Computed values

Calculations on the indium gallium arsenide InGa4As5 (R3m, rhombohedral) (2 GPa) with GGA-PBEsol yield a lattice constant a of 4.022 Å, a lattice constant c of 49.40 Å, a density of 5.531 g/cm³, a mean distance to the nearest neighbour of 2.441 Å, a shortest distance from In to its first shell of neighbours of 2.540 Å and a longest distance from In to its first shell of neighbours of 2.600 Å.

Calculations on Ga4TeSeS2 (P3m1, trigonal) (-2.4% equibiaxial strain in (0001)) with PBE+D3(BJ) yield a lattice constant a of 3.686 Å, a lattice constant c of 15.97 Å, a density of 4.855 g/cm³, a mean distance to the nearest neighbour of 2.431 Å, a shortest distance from S to its first shell of neighbours of 2.376 Å and a longest distance from S to its first shell of neighbours of 2.378 Å.

Calculations on the aluminum indium tungsten oxide Al5InWO12 (P1, triclinic) with GGA-PBE yield a lattice constant a of 5.658 Å, a lattice constant b of 5.793 Å, a lattice constant c of 6.050 Å, a density of 5.493 g/cm³ and a mean distance to the nearest neighbour of 1.895 Å.

Calculations on the strontium calcium zinc nitride SrCa3Zn2N4 (Amm2, orthorhombic) (+0.75% equibiaxial strain in (001)) with r²SCAN yield a lattice constant a of 5.211 Å, a lattice constant b of 5.220 Å, a lattice constant c of 12.58 Å, a density of 3.831 g/cm³, a mean distance to the nearest neighbour of 2.065 Å and a shortest distance from Sr to its first shell of neighbours of 2.510 Å.

With GGA-PBEsol, we obtain for CuAl4 (Ccce) (at 10 GPa) a lattice constant a of 5.331 Å, a lattice constant b of 10.53 Å, a lattice constant c of 5.337 Å, a density of 3.802 g/cm³, a mean distance to the nearest neighbour of 2.371 Å and a shortest distance from Al to its first shell of neighbours of 2.371 Å.

Calculations on the lithium tin silicide Li2SnSi (P63/mmc, hexagonal) (2 GPa) with GGA-PBEsol yield a lattice constant a of 4.650 Å, a lattice constant c of 8.270 Å, a density of 3.445 g/cm³, a mean distance to the nearest neighbour of 2.711 Å and a mean distance from the Sn site to its 11 nearest neighbours of 2.879 Å.

Calculations on L10 NiCu (-0.5% uniaxial strain parallel to [110]) with DFT-LDA yield a lattice constant a of 2.436 Å, a lattice constant c of 3.514 Å, a density of 9.733 g/cm³, a mean distance to the nearest neighbour of 2.436 Å, a shortest distance from Ni to its first shell of neighbours of 2.436 Å and a longest distance from Ni to its first shell of neighbours of 2.465 Å.

With GGA-PBEsol, we obtain for β1-Ni3Si (2.5 GPa) a lattice constant a of 3.449 Å, a density of 8.262 g/cm³, a mean distance to the nearest neighbour of 2.439 Å, a shortest distance from Si to its first shell of neighbours of 2.439 Å, a longest distance from Si to its first shell of neighbours of 2.439 Å and a change in volume of -1.020 %. In experiments on Ni3Si (Pm-3m) at ambient pressure, the density is 7.91 g/cm³ (X-ray). In experiments on Ni3Si (L1_2, Pm-3m) at ambient pressure, a = 3.5 Å.

With GGA-PBE, we obtain for InGaN2 (P-4m2) a lattice constant a of 3.380 Å, a lattice constant c of 4.842 Å, a density of 6.380 g/cm³, a mean distance to the nearest neighbour of 2.041 Å, a shortest distance from N to its first shell of neighbours of 1.999 Å and a longest distance from N to its first shell of neighbours of 2.165 Å.

Calculations on Fe2PtPd3Ni2 intermetallic (Pmm2, orthorhombic) with GGA-PBEsol yield a lattice constant a of 3.717 Å, a lattice constant b of 3.752 Å, a lattice constant c of 7.446 Å, a density of 11.89 g/cm³, a mean distance to the nearest neighbour of 2.582 Å and a shortest distance from Pd to its first shell of neighbours of 2.535 Å.

With GGA-PBEsol, we obtain for the vanadium molybdenum nitride VMoN2 (P-6m2, hexagonal) a lattice constant a of 2.780 Å, a lattice constant c of 10.91 Å, a density of 7.954 g/cm³, a mean distance to the nearest neighbour of 2.088 Å, a shortest distance from N to its first shell of neighbours of 2.049 Å and a longest distance from N to its first shell of neighbours of 2.163 Å.

With GGA-PBEsol, we obtain for Cu4S3Se (P3m1, trigonal) (3 GPa) a lattice constant a of 3.558 Å, a lattice constant c of 12.38 Å, a density of 5.252 g/cm³, a mean distance to the nearest neighbour of 2.207 Å and a mean distance from the Cu site to its 4 nearest neighbours of 2.232 Å.

Calculations on Ba2Fe3AgO6 (Fmmm) with PBE+U yield a lattice constant a of 8.646 Å, a lattice constant b of 11.69 Å and a lattice constant c of 14.92 Å.

With r²SCAN, we obtain for the sodium bismuth titanium oxide NaBiTi2O6 (R3, rhombohedral) a lattice constant a of 5.462 Å, a lattice constant c of 13.64 Å, a density of 5.988 g/cm³, a mean distance to the nearest neighbour of 1.964 Å, a shortest distance from Na to its first shell of neighbours of 2.445 Å and a longest distance from Na to its first shell of neighbours of 2.501 Å. In experiments on Na0.5Bi0.5TiO3 (alloy, rhombohedral perovskite, R3c), the density is 6.01 g/cm³ (ceramic, X-ray density, powder XRD Rietveld).

With GGA-PBE, we obtain for the lead palladium oxide PbPdO2 (Imma, orthorhombic) (+1.5% uniaxial strain parallel to [001]) a lattice constant a of 5.510 Å, a lattice constant b of 9.523 Å, a lattice constant c of 4.847 Å, a density of 9.025 g/cm³, a mean distance to the nearest neighbour of 2.141 Å and a shortest distance from O to its first shell of neighbours of 2.061 Å. In experiments on PbPdO2 (Imma), a = 5.46 Å (powder XRD, on the paper's own axes).

With GGA-PBEsol, we obtain for the lead gallium oxide PbGa2O4 (Ama2, orthorhombic) a lattice constant a of 8.564 Å, a lattice constant b of 9.368 Å, a lattice constant c of 5.253 Å, a density of 6.472 g/cm³ and a mean distance to the nearest neighbour of 1.905 Å. Experiment gives PbGa2O4 (Ama2) a = 8.575, b = 9.424, c = 5.22 Å (diffraction, on the paper's own axes).

With GGA-PBEsol, we obtain for As3Sb (Pm, monoclinic) (+1.6% uniaxial strain parallel to [001]) a lattice constant a of 4.152 Å, a lattice constant b of 3.922 Å, a lattice constant c of 5.830 Å, a density of 6.088 g/cm³, a mean distance to the nearest neighbour of 2.582 Å and a shortest distance from Sb to its first shell of neighbours of 2.718 Å.

With r²SCAN, we obtain for IrCu3Al8 (C222) (+2% biaxial strain in the (001) plane) a lattice constant a of 4.958 Å, a lattice constant b of 8.636 Å, a lattice constant c of 8.438 Å, a density of 5.504 g/cm³, a mean distance to the nearest neighbour of 2.544 Å and a shortest distance from Ir to its first shell of neighbours of 2.479 Å.

Calculations on AlB3P4 (P-43m, cubic) (+4.5% uniaxial strain parallel to [111]) with DFT-LDA yield a lattice constant a of 4.803 Å, a density of 2.751 g/cm³, a mean distance to the nearest neighbour of 2.040 Å, a shortest distance from Al to its first shell of neighbours of 2.227 Å, a longest distance from Al to its first shell of neighbours of 2.261 Å and a mean transverse strain of -0.679 %.

With GGA-PBE, we obtain for the thulium nickel silicide Tm3NiSi3 (C2/m, monoclinic) a lattice constant a of 10.21 Å, a lattice constant b of 4.144 Å, a lattice constant c of 13.36 Å and a β of the conventional cell of 110.5 °.

With r²SCAN, we obtain for RuB2-type OsB2 a lattice constant a of 2.881 Å, a lattice constant b of 4.693 Å, a lattice constant c of 4.080 Å, a density of 12.75 g/cm³ and a mean distance to the nearest neighbour of 1.939 Å. In the lab, it shows a = 2.873 Å (powder XRD, on the paper's own axes) and a density of 12.828 g/cm³ (X-ray).

Calculations on FeSiO3 (C2/c) (spins ferromagnetic) with GGA-PBEsol yield a lattice constant a of 10.14 Å, a lattice constant b of 8.757 Å, a lattice constant c of 5.287 Å, a density of 3.996 g/cm³, a mean distance to the nearest neighbour of 1.706 Å and a β of the conventional cell of 111.0 °. As measured, FeSiO3 (ferrosilite (orthorhombic pyroxene), Pbca) has a density of 4.002 g/cm³ (single crystal, 298 K).

With GGA-PBE, we obtain for KLaHf2O6 (Amm2) a lattice constant a of 8.299 Å, a lattice constant b of 5.811 Å, a lattice constant c of 5.848 Å, a density of 7.430 g/cm³ and a mean distance to the nearest neighbour of 2.192 Å.

Calculations on the tantalum niobium nitride TaNb2N3 (Immm, orthorhombic) with r²SCAN yield a lattice constant a of 3.111 Å, a lattice constant b of 4.400 Å, a lattice constant c of 9.431 Å, a density of 10.52 g/cm³ and a mean distance to the nearest neighbour of 2.174 Å.

Calculations on zinc-blende CdSe (F-43m) with GGA-PBEsol yield a lattice constant a of 6.090 Å, a density of 5.628 g/cm³, a mean distance to the nearest neighbour of 2.637 Å and a shortest distance from Cd to another atom of 2.637 Å. As measured, CdSe (F-43m) has a = 6.078 Å (zincblende, 300 K) and a density of 5.7 g/cm³ (zincblende, 300 K).

Calculations on GeTiO4 (P-4m2) with GGA-PBEsol yield a lattice constant a of 3.298 Å, a lattice constant c of 5.353 Å, a density of 5.261 g/cm³ and a mean distance to the nearest neighbour of 1.853 Å.

Calculations on Co2Ag2Al3 intermetallic (Cm, monoclinic) (+2% uniaxial strain parallel to [001]) with GGA-PBE yield a lattice constant a of 11.40 Å, a lattice constant b of 2.840 Å, a lattice constant c of 6.947 Å, a density of 6.633 g/cm³, a mean distance to the nearest neighbour of 2.493 Å and a shortest distance from Ag to its first shell of neighbours of 2.593 Å.

With GGA-PBEsol, we obtain for the lithium lanthanum gold oxide LiLa4AuO8 (Cmmm, orthorhombic) (+3% uniaxial strain parallel to [001]) a lattice constant a of 5.683 Å, a lattice constant b of 12.28 Å, a lattice constant c of 5.886 Å, a density of 7.175 g/cm³, a mean distance to the nearest neighbour of 2.232 Å and a shortest distance from Au to its first shell of neighbours of 2.017 Å. In the lab, LiLa4AuO8 (Cmmm) shows a = 5.762, b = 12.466, c = 5.768 Å (diffraction, on the paper's own axes).

Calculations on GaAl2N3 (P3m1) with GGA-PBE yield a lattice constant a of 3.158 Å, a lattice constant c of 15.29 Å, a density of 4.167 g/cm³, a mean distance to the nearest neighbour of 1.918 Å, a shortest distance from Ga to its first shell of neighbours of 1.940 Å and a longest distance from Ga to its first shell of neighbours of 1.989 Å.

Calculations on the vanadium niobium tantalum oxide VNb2TaO8 (Cmm2, orthorhombic) (-1% equibiaxial strain in (001)) with r²SCAN yield a lattice constant a of 6.634 Å, a lattice constant b of 6.695 Å, a lattice constant c of 6.185 Å, a density of 6.597 g/cm³, a mean distance to the nearest neighbour of 1.987 Å and a shortest distance from V to its first shell of neighbours of 2.007 Å.

With r²SCAN, we obtain for the indium gallium antimonide In5GaSb6 (P-4m2, tetragonal) a lattice constant a of 4.597 Å, a lattice constant c of 19.43 Å, a density of 5.557 g/cm³ and a mean distance to the nearest neighbour of 2.802 Å.

Calculations on the zirconium titanium nitride ZrTi3N4 (Cmmm, orthorhombic) (+1.6% equibiaxial strain in (001)) with r²SCAN yield a lattice constant a of 6.232 Å, a lattice constant b of 8.810 Å, a lattice constant c of 3.041 Å, a density of 5.787 g/cm³, a mean distance to the nearest neighbour of 2.159 Å and a shortest distance from Ti to its first shell of neighbours of 2.123 Å.